When rhombohedral ordered Cs0.5K0.5F (R-3m) is calculated with PBEsol, the minimum optical phonon frequency ω_min at the Γ point (imaginary modes negative) is 70.37 cm⁻¹, the mean electronic dielectric constant ε_∞ is 2.272, the n_∞ (orientational average) is 1.508 and the linear birefringence (e-ray index minus o-ray index) is -0.017.
When trigonal SrAl2C2 (P-3m1) (+0.8% biaxial strain in the (0001) plane) is calculated with rSCAN, the calculated band gap is 0.72 eV.
We ran HSE06+BSE on θ-Al2O3 (+2% biaxial strain in the (001) plane) and found that its exciton binding energy (lowest direct state) is 0.523 eV, its E_opt (first bright exciton) is 5.934 eV and its refractive index at 589 nm including excitonic effects is 1.772. As measured, unstrained Al2O3 (R-3c) has an exciton binding of 0.13 eV (from a model of the critical points, by vacuum ultraviolet spectroscopy). As measured, unstrained Al2O3 (sapphire, R-3c) has a refractive index of 1.76 (birefringent).
We ran PET-OMat-S (machine-learned potential) on trigonal ordered In0.75Ga0.25P0.25As0.75 (P3m1) and found that its minimum optical phonon frequency ω_min at the Γ point (imaginary modes negative) is 36.41 cm⁻¹.
When BaAgSeF (P4/nmm) (+3% uniaxial strain along [100]) is calculated with PET-OMAD-S+D3(BJ) (machine-learned potential), the minimum optical phonon frequency ω_min at the Γ point (imaginary modes negative) is 53.53 cm⁻¹.
We ran CHGNet 0.3.0 (machine-learned potential) on B20 PtAl (P2_13) (+1.6% biaxial strain in the (111) plane) and found that its mean atomic volume is 15.0 Å3/atom.
When orthorhombic Ga3AlAsBi3 (Pmm2) is calculated with PBEsol, the Θ_D (elastic) is 205.1 K.
We ran PET-MAD-S 1.6 (machine-learned potential) on tetragonal Pd7In (I4/mmm) (+1% uniaxial strain along [100]) and found that its E_strain is 0.412 meV atom⁻¹ and its tension-positive uniaxial stress is 0.821 GPa.
We ran MS-B86bl on orthorhombic ZrAgGa (Amm2) and found that its DOS within ~0.4 eV of E_F is 0.600 states/eV per atom.
When GeSi5 (Imm2) is calculated with PBEsol, the calculated band gap is 0.44 eV.
We ran HISS+SOC on orthorhombic HgSnSe (Cmme) (-2% biaxial strain in the (001) plane) and found that its calculated band gap is 0.00 eV.
When ZrHf2SSe5 (P3m1) (on the lattice of ZrPt2SSe5) is calculated with rVV10, the DOS within ~0.2 eV of E_F is 0.132 states/eV per atom.
When orthorhombic YMn2Si2 (Fmmm) is calculated with r2SCAN, the a-axis length is 5.486 Å, the unit-cell parameter b is 5.487 Å, the lattice parameter c is 10.50 Å, the ρ_calc is 5.356 g/cm³, the mean distance to the closest neighbouring atom is 2.511 Å and the mean bond length at the Mn site for 4-fold coordination is 2.386 Å. Experiment gives YMn2Si2 (ThCr2Si2 type, I4/mmm) a density of 5.18 g/cm³ (powder, 293 K, from lattice constants, neutron diffraction).
When Zr6C5 (C2/m) is calculated with PBEsol, the heat of formation is -0.92 eV atom⁻¹.
We ran SevenNet-l3i5+D3(BJ) (machine-learned potential) on orthorhombic TeSeO4 (C222_1) (remark: doubtful: the cell and its end members may not have kept one structure) and found that its alloy formation enthalpy from the P41212 parent compounds TeO2 and SeO2 is 19.09 meV atom⁻¹.
We ran HSE12s on monoclinic MgLaSc2Pt2 (C2/m) and found that its calculated band gap is 0.00 eV.
When cubic Ba6HfO8 (Fm-3m) is calculated with HLE17, the calculated band gap is 3.82 eV.
When HfZrMoNi (P4mm) is calculated with MS-B86bl, the heat of formation is -0.24 eV atom⁻¹.
We ran MN15 on HfZrO4 (I41/a) (remark: doubtful: it includes the strain energy of another functional's geometry) and found that its alloy formation enthalpy from the P42/nmc parent compounds HfO2 and ZrO2 is 0.825 meV atom⁻¹.
We ran PBEsol on monoclinic Na5HBr3F (Cm) and found that its heat of formation is -1.51 eV atom⁻¹.
We ran PBEsol on trigonal Ba2CaBi2 (P-3m1) and found that its Θ_D (elastic) is 121.1 K.
When monoclinic OsRuSb4 (P2/m) is calculated with PBEsol, the heat of formation is -0.15 eV atom⁻¹.
When rhombohedral ordered ZnS0.5Se0.5 (R3m) is calculated with LDA, the mean atomic volume is 20.5 Å3/atom.
When orthorhombic ordered Cd0.25Zn0.5Hg0.25S0.25Te0.75 (Amm2) is calculated with r2SCAN, the mean atomic volume is 29.3 Å3/atom.
We ran PBEsol on trigonal In4Ga2N5As (P3m1) and found that its Θ_D (elastic) is 314.2 K.
When cubic MgRh2Ga (Fm-3m) is calculated with PBEsol, the mean atomic volume is 13.8 Å3/atom.
When cubic ScRhNiZn (F-43m) is calculated with PBEsol, the direction-averaged Drude plasma frequency is 3.810 eV, the directionally averaged resistivity–mean free path product is 12.80 10⁻¹⁶ Ω m² and the VRH Poisson's ratio is 0.390.
We ran HISS on monoclinic RhInO4 (P2_1/c) (remark: doubtful) and found that its calculated band gap is 1.06 eV.
When Pd5SnGe (P4/mmm) is calculated with MACE-MPA-0 (machine-learned potential), the bulk modulus K is 134 GPa.
When cubic NiSb2 (Fm-3m) is calculated with WC, the DOS within ~0.2 eV of E_F is 0.357 states/eV per atom and the ⟨v_F⟩ is 5.822 10⁵ m/s.
When cubic In4AsBi3 (P-43m) (on the lattice of Ga4AsBi3) is calculated with OFR2, the DOS within ~0.2 eV of E_F is 0.018 states/eV per atom.
When trigonal BeZn3S3Te (P3m1) is calculated with PET-MAD-S 1.6 (machine-learned potential), the bulk modulus K is 68 GPa.